Simulation summary

spin-polarised G₀W₀@HSE06 gives rhombohedral NiAgF<sub>3</sub> [R-3, rhombohedral] (start: HSE06) a margin from the conduction edge up to the lowest empty d level by G0W0 from HSE06 of 2.18 eV.
r2SCAN+rVV10 gives monoclinic AgTlP<sub>2</sub>S<sub>6</sub> [C2, monoclinic] a volume of 22.2 Å³/atom.
r2SCAN+U gives NiCr2O6 [P42/mnm] a magnetic moment of 0.44 μB/atom.
r2SCAN+rVV10 predicts that orthorhombic SnBiBaRbTe<sub>4</sub>Se [Cmc2<sub>1</sub>, orthorhombic] has a volume of 36.8 Å³/atom.
Measurements on MgTi2O5 (Cmcm) find a bulk modulus of 167 GPa (single crystal, high-pressure single-crystal X-ray diffraction to 8 GPa). r2SCAN+U predicts that karrooite (MgTi2O5) [Cmcm] has a bulk modulus of 177 GPa.
PBE against the same mixture predicts that rhombohedral Ti<sub>2</sub>ZnMgO<sub>6</sub> [R3, rhombohedral] (compare: mixture) has an energy in PBE above the mixture of its competing phases of 13 meV per atom.
r2SCAN+rVV10 predicts that rhombohedral PaRbSe<sub>3</sub> [R-3m, rhombohedral] has a volume of 34.6 Å³/atom.
HSE06 gives KCaBi [F-43m] a calculated least direct gap of 1.57 eV.